DFT results

Experimentally, YN (Fm-3m) has a volume of 14.50 Å³/atom (diffraction). Calculations on rock-salt YN with revTPSS yield an average volume per atom of 14.7 Å^3/atom.
With r²SCAN, we obtain for Ba2IrAu (R3m) an average volume per atom of 38.8 Å^3/atom.
Calculations on In6AlGaAs8 (Amm2) with r²SCAN yield an average volume per atom of 26.9 Å^3/atom.
Calculations on orthorhombic SrCuO2 ([010] axis strained uniaxially by +1%) with PBEsol (remark: doubtful) yield an average volume per atom of 13.2 Å^3/atom.
Calculations on SnSi2O6 (C222) (under an applied pressure of 5 GPa) with PET-OMAD-S (machine-learned potential) yield an average volume per atom of 15.2 Å^3/atom.
Calculations on CdZnS2 (P-4m2) (-1.6% isotropic strain within the (110) plane) with PBEsol yield an average volume per atom of 21.6 Å^3/atom.
With r²SCAN, we obtain for NbFe4Co (F-43m) (remark: doubtful) an average volume per atom of 12.6 Å^3/atom.
In the lab, C26H8Br2F14N2O4 (P-1) shows a volume of 11.57 Å³/atom (100 K, diffraction). Calculations on C26H8Br2F14N2O4 (P-1) with r2SCAN+D3(BJ) yield an average volume per atom of 11.3 Å^3/atom.
Calculations on BeNa2SiTeSe3 (P1) with PBEsol yield an average volume per atom of 24.5 Å^3/atom.
With PBEsol, we obtain for In6AlSb6As (R3m) (at 2 GPa) an average volume per atom of 31.6 Å^3/atom.
With r²SCAN, we obtain for In3Al2N4As (Imm2) (+0.8% isotropic strain within the (001) plane) an average volume per atom of 15.5 Å^3/atom.
Calculations on BaCo6As2 (P4/mmm) (+0.8% isotropic strain within the (001) plane) with SevenNet-0 (machine-learned potential) yield an average volume per atom of 15.6 Å^3/atom.